Simulation summary

Formula & Space group & System & Method & Atomic volume [Å^3/atom] & observed \\
\hline
GeSi2C2Sn & Cm & -1.5% (100) biaxial strain & PET-OMat-S (machine-learned potential) & 15 & - \\
ScAlN2 & Cm & - & DFT-PBE & 12 & - \\
In2S3 & I41/amd & -1% biaxial strain in the (001) plane & MACE-MPA-0+D3(BJ) (machine-learned potential) & 23 & unstrained In2S3 (I41/amd): volume = 23.49 Å³/atom (293 K, diffraction) \\
GeSn4C & Imm2 & - & PET-MAD-S 1.6 (machine-learned potential) & 26 & - \\
Ta2VC3 & Immm & - & DFT-r2SCAN & 11 & - \\
MgLa2SiO6 & P4/mmm & - & DFT-PBEsol & 11 & - \\
Al6N3P2As & P3m1 & - & DFT-PBEsol & 15 & - \\
RuPt & P-6m2 & - & AM05 & 14 & - \\
GeSiO4 & P3 & P3 ordering, 62% unlike pairs & SevenNet-0 (machine-learned potential) & 17 & - \\
SrSnSe3 & P63mc & - & MACE-MPA-0 (machine-learned potential) & 30 & - \\
WS2 & P63/mmc & +2% uniaxial strain along [11-20] & PET-OMAD-S+D3(BJ) (machine-learned potential) & 17 & unstrained WS2 (P63/mmc): volume = 17.68 Å³/atom (diffraction) \\
Hf3P2S3 & P-62m & - & PET-OMAD-S (machine-learned potential) & 19 & - \\
WMo3 & P4/mmm & - & MACE-MPA-0 (machine-learned potential) & 16 & - \\
Ca3AsSb & Pm-3m & -1.2% uniaxial strain along [110] & PBE+D3(BJ) & 32 & - \\
CdTiO2Se & P4/mmm & - & MACE-MPA-0 (machine-learned potential) & 16 & - \\
cubic PbTiO3 & Pm-3m & - & PBE+U & 13 & PbTiO3 (P4mm): volume = 12.63 Å³/atom (diffraction) \\
TiTaAl2 & P4/mmm & - & DFT-PBE & 17 & - \\
LuAl3C3 & P6_3/mmc & - & DFT-PBEsol & 12 & - \\
GeSb2Te4 (GST124) & I-4m2 & - & DFT-PBE & 32 & - \\
LaNbO4 & Cmmm & - & DFT-PBE & 15 & LaNbO4 (C2/c): volume = 13.85 Å³/atom (diffraction) \\
MoNbCN & R3m & 9 GPa & DFT-PBE & 11 & - \\
Hf4ZrTa5Si6 & P3 & +3.6% (0001) biaxial strain & PET-OMat-S (machine-learned potential) & 18 & - \\
TiSi2O6 & C2 & -1% (100) biaxial strain & DFT-PBEsol & 14 & - \\
TaW2Re & F-43m & - & DFT-r2SCAN & 16 & - \\